Calculations on the (110) surface of B2 PtAl (space group Pm-3m) (19.7 Å film) with WC (remark: doubtful: it includes the strain energy of another functional's geometry) yield a surface energy γ of 1.22 J m⁻².
With MACE-MPA-0 (machine-learned potential), we obtain for substitutional C on the N site in AlN (biaxial ε∥ = +0.75% on (0001), doping level 1/18) a substitutional energy of 3.54 eV.
Calculations on the (10-10) surface of Tl2As2TiS6 (space group P-3) (17.2 Å film) with DFT (r2SCAN) yield a calculated lowest direct band-gap energy E_dir of 1.358 eV.
With vdW-DF-cx, we obtain for the (100) facet of In₄CuAg (space group I422, #97) (d_slab = 6.9 Å) (remark: doubtful: it includes the strain energy of another functional's geometry) a surface energy γ of 0.79 J m⁻².
With DFT (PBE), we obtain for the (11-20) surface of HgCd2S2Se (space group P3m1) (4.3 Å film) an avg. NN distance rNN of 2.513 Å, a film thickness (nucleus to nucleus) of 2.829 Å and a minimum interatomic distance of 2.484 Å.
With HSE06@PBE, we obtain for the (11-20) surface of SnGeSeTe (space group R3m) (8.4 Å film) a valence band maximum below the vacuum level of 4.80 eV.
Calculations on a two-dimensional structure of WNbSe₄ (space group C2/m, #12) (1L) with PBE+D3(BJ) yield an avg. NN distance rNN of 2.552 Å, a geometric thickness (center to center of the outermost atoms) of 3.437 Å, a unit cell dimension a of 3.364 Å and a b-axis length of 5.828 Å.
Calculations on Na2AlInSi4O12 (space group C2) with PBE+D3 (remark: doubtful: it includes the strain energy of another functional's geometry) yield an alloy formation enthalpy from the C2/c parent compounds NaInSi₂O₆ and NaAlSi₂O₆ of 4.919 meV atom⁻¹.
Calculations on the (111) facet of L12-ordered PtFe₃ (d_slab = 6.4 Å) with DFT (PBEsol) yield an avg. NN distance rNN of 2.590 Å, a film thickness (nucleus to nucleus) of 4.296 Å and a minimum interatomic distance of 2.575 Å.
With DFT (PBE), we obtain for P substituting for Se in a sheet of Sb2SeTe2 (1 in 7) (remark: doubtful) a WF of 4.94 eV.
With MACE-MPA-0 (machine-learned potential), we obtain for a neutral Si interstitial in HfSi₃O₈ (space group C2, #5) (24-atom simulation cell, with respect to the elemental phases) a formation energy of 2.81 eV.
With DFT (PBEsol), we obtain for Rb₂N₂O₃SeS₂ (space group Pm, #6) (remark: doubtful: the cell and its end members may not have kept one structure) an alloy formation enthalpy from the Pm parent compounds Rb₂N₂O₃S₃ and Rb₂N₂O₃Se₃ of 20.43 meV atom⁻¹.
Calculations on a neutral Mg vacancy in orthorhombic MgGeN2 (space group Pna21) (32-atom cell) with DFT-LDA yield a net spin magnetisation per cell of 2 μB and a largest on-site spin moment of 0.268 μB.
In experiments on AlLaO3 (R-3c), the volume is 11.05 Å³/atom (diffraction). With r2SCAN+D4, we obtain for rhombohedral AlLaO₃ (space group R-3c, #167) an average volume per atom of 10.8 Å^3/atom.
With DFT (PBEsol), we obtain for a neutral N-site vacancy (site 2 of 4) in Si₂GeN₄ (space group P2₁/m, #11) (28-atom supercell) (remark: doubtful) a net spin magnetisation per cell of 0.381 μB and a largest on-site spin moment of 0.081 μB.
With DFT (r2SCAN), we obtain for a neutral Li interstitial in WSnLi₂O₆ (space group R3, #146) (40-atom simulation cell, with respect to the elemental phases) (remark: doubtful: it includes the strain energy of another functional's geometry) a formation energy of -0.89 eV.
With hybrid DFT (HSE06), we obtain for substitutional As on the Se site (site 1 of 3) in SnHfSSe₃ (space group P3m1, #156) (sublattice concentration 1/12) a calculated electronic gap between occupied and empty levels of 0.000 eV.
Calculations on the (100) facet of ordered Ga₀.₅Al₀.₅ (space group Aem2, #39) (d_slab = 9.1 Å) with DFT (PBEsol) yield a WF of 4.20 eV.
Calculations on a two-dimensional structure of W₃Te₂Se₄ with DFT (PBE) yield a CBM depth below vacuum of 3.50 eV.
Calculations on Mo₃CP₂ (space group R32, #155) with DFT (PBEsol) yield a bulk elastic modulus of 268 GPa.
Calculations on a two-dimensional structure of VTiS₄ (space group P2/m, #10) (1L) with DFT-LDA (remark: doubtful) yield a largest on-site spin moment of 0.001 μB and a spin polarization around the Fermi energy of 12.77 %.
Calculations on a two-dimensional structure of BiSbTe₃ (space group R3m, #160) (thickness of 3 layers) with DFT (r2SCAN) (remark: doubtful) yield a CBM depth below vacuum of 4.24 eV.
Calculations on substitutional As on the Se site in ordered CdS₀.₅Se₀.₅ (space group R-3m, #166) (sublattice concentration 1/7) with DFT (PBE) yield a unit cell dimension a of 3.960 Å, a c lattice constant of 19.64 Å, an average of the 6 shortest interatomic distances from the doping site of 2.819 Å and a volume change per atom of -0.051 %.
Calculations on a sheet of WTe2 with HSEsol yield a valence band maximum below the vacuum level of 5.08 eV.
With rSCAN, we obtain for Al₂NbTi₃C₂ (space group P3m1, #156) a near-Fermi-level density of states (DOS, window half-width ≈ 0.4 eV) of 0.354 states/eV per atom.
With PBE0@PBE, we obtain for the (10-10) surface of Li4SrP2 (space group R-3m) (6.1 Å film) a calculated lowest direct band-gap energy E_dir of 1.346 eV.
With DFT (r2SCAN), we obtain for the (110) facet of gamma-CuBr (space group F-43m, #216) (d_slab = 4.0 Å) an avg. NN distance rNN of 2.355 Å, a film thickness (nucleus to nucleus) of 2.325 Å and a minimum interatomic distance of 2.355 Å.
Calculations on substitutional Sn on the Ga site (site 1 of 2) in Al₂Ga₂InAs₅ (space group Cm, #8) (sublattice concentration 1/6) with DFT (PBEsol) yield a calculated electronic gap between occupied and empty levels of 0.000 eV.
Calculations on a neutral Zr-on-Ti antisite (site 1 of 2) in ordered Zr₀.₂₅Ti₀.₇₅Si₂ (space group Cm, #8) (24-atom simulation cell, with respect to the elemental phases) with DFT (r2SCAN) (remark: doubtful: it includes the strain energy of another functional's geometry) yield a formation energy of 0.10 eV.
Calculations on the (110) surface of B2 PdAl (space group Pm-3m) (8.6 Å film) with optB88-vdW yield a near-Fermi-level density of states (DOS, window half-width ≈ 0.2 eV) of 0.387 states/eV per atom.
As measured, undoped CuBiSeO (ZrSiCuAs type, P4/nmm) has a band gap of 0.8 eV (approximate). Calculations on substitutional Co on the Cu site in CuBiSeO (space group P4/nmm, #129) (sublattice concentration 1/8) with hybrid DFT (HSE06) (remark: doubtful) yield a calculated maximum gap around the Fermi energy of 0.508 eV.
With SevenNet-l3i5+D3(BJ) (machine-learned potential), we obtain for the (11-20) facet of LiNbO3-type MgSiO₃ (d_slab = 7.3 Å) a surface energy γ of 1.47 J m⁻².